Calculated properties

CaIn2Si2 in P-3m1 by r²SCAN -> formation energy from the elements -0.2 eV per atom
NbCo3Si4 in R3 by GFN1-xTB (tight binding) -> atomic volume 13 Å³/atom
HfGa5 in Cmmm, lattice fixed to that of HfAl5 by PBEsol -> density of states N(E) averaged over approximately EF ± 0.2 eV 0.458 states/eV per atom
LuTiSn in P4/nmm by HISS -> density of states N(E) averaged over approximately EF ± 0.2 eV 0.663 states/eV per atom
LaAgTe in P4/nmm, uniaxially strained by +1.5% along [100] by PBEsol -> density of states N(E) averaged over approximately EF ± 0.2 eV 0.260 states/eV per atom, E_strain 0.683 meV per atom, uniaxial stress σ (positive in tension) 0.504 GPa
InGaBAlAs4 in Pm by PET-OMAD-S (machine-learned potential) -> lowest zone-center optical phonon frequency (negative if imaginary) 38.64 cm^-1
Pb6SnSe7 in I4/mmm by SevenNet-0 (machine-learned potential) -> formation energy from the elements -0.6 eV per atom
Cs2WO2S2 in C2/c, (001) biaxial strain, ε = -2.25% by r²SCAN -> atomic volume 28 Å³/atom
HfTi2PtS8 in C2/m by PBEsol+DMFT -> largest long-lived d-shell local moment in the paramagnetic state 0.000 μ_B, largest equal-time local magnetic moment of any d shell 1.429 μ_B
HfZrCO in R3m by PBEsol -> density 10.04 g/cm^3, mean NN distance 2.253 angstrom, unit-cell edge length a 3.183 angstrom, unit-cell parameter c 16.83 angstrom, mean bond length between the O site and its 6 nearest neighbours 2.398 angstrom
Ca2PdO4 in Cmmm by r²SCAN+D3(BJ) -> atomic volume 14 Å³/atom
GaBNP in P3m1, -4.5% (10-10) biaxial strain, out-of-plane dimension fixed by vdW-DF-cx -> E_strain 72.31 meV per atom, average in-plane stress (σxx + σyy)/2 (tensile > 0) -23.75 GPa
CsKRb2Mg4P4 in I4mm by PET-OMat-S (machine-learned potential) (remark: without LO-TO splitting) -> top zone-centre optical mode 329 cm^-1
YTiF6 in Fm-3m by LDA (VWN) -> total magnetic moment per atom 0.1 Bohr magnetons per atom
Ni3CuPt2 in C2/m by AM05 -> density of states N(E) averaged over approximately EF ± 0.4 eV 1.403 states/eV per atom, spin polarisation near the Fermi level -47.52 %, maximum spin magnetic moment on a single atom 0.669 μ_B
Ti6Zn4AlCd in C2/m by r²SCAN -> calculated energy gap 0.0 eV
La3AgAl3Ge2 in P-62m by HSE06 -> atomic volume 23 Å³/atom
Ti6Sc2O in P-3m1 by MACE-MPA-0 (machine-learned potential) -> compression modulus 107 GPa
WC-type tungsten mononitride, +2% (10-10) biaxial strain, out-of-plane dimension fixed by PBEsol (remark: without LO-TO splitting) -> top zone-centre optical mode 440 cm^-1
VMoSi4 in C2/m by r²SCAN+D3(BJ)-ATM -> density of states N(E) averaged over approximately EF ± 0.2 eV 0.330 states/eV per atom
NaAlSeS in C2 by HSE06 -> calculated energy gap 4.0 eV
rock-salt ZnO in Fm-3m, +3.6% shear strain between [110] and [001] by MACE-MPA-0+D3(BJ) (machine-learned potential) -> E_strain 3.595 meV per atom, shear component of the stress tensor 3.202 GPa
zinc silicon nitride (ZnSiN2) in I-42d, +2% (110) biaxial strain, out-of-plane dimension fixed by PBEsol -> lowest zone-center optical phonon frequency (negative if imaginary) 170.8 cm^-1, direction-averaged optical dielectric constant 5.362, zero-frequency electronic refractive index (directional average) 2.316; vs experiment: ZnSiN2 (Pna21): refractive index = 2.205 (film, at 676.4 nm, along c, TE max guided mode, assumed to be n_z)
MgLiVO4 in Cmcm, at p = 10 GPa by PBEsol -> calculated energy gap 3.3 eV; vs experiment: MgLiVO4 (Cmcm) at ambient pressure: band gap = 3.43 eV (powder, UV-Vis diffuse reflectance)
SrLuCuSe2S in Cmc21 by WC (remark: doubtful: it includes the strain energy of another functional's geometry) -> ΔE_mix vs. Cmcm SrLuCuSe3 and Cmcm SrLuCuS3 12.90 meV per atom
Mo2B3 in Imm2 by MS0 -> density of states N(E) averaged over approximately EF ± 0.2 eV 0.319 states/eV per atom
Mg2PdAg in P4/mmm by PBEsol -> atomic volume 17 Å³/atom
In3GaSe2S2 in R3m, (0001) biaxial strain, ε = +1% by rVV10 -> E_strain 1.382 meV per atom, average in-plane stress (σxx + σyy)/2 (tensile > 0) 0.789 GPa
In3P2As in Imm2 by HSE12s -> calculated min. direct gap 1.063 eV
RaBaSe2 in R-3m, lattice fixed to that of RaSrSe2 by HSE06 (remark: without LO-TO splitting) -> top zone-centre optical mode 146 cm^-1
Sn2Si3Ge3 in Pm, uniaxially strained by +1% along [001] by PBEsol (remark: without LO-TO splitting) -> top zone-centre optical mode 381 cm^-1
K2HfCl4Br2 in I4/m, lattice fixed to that of Rb2HfCl4Br2 by AM05 -> calculated energy gap 3.8 eV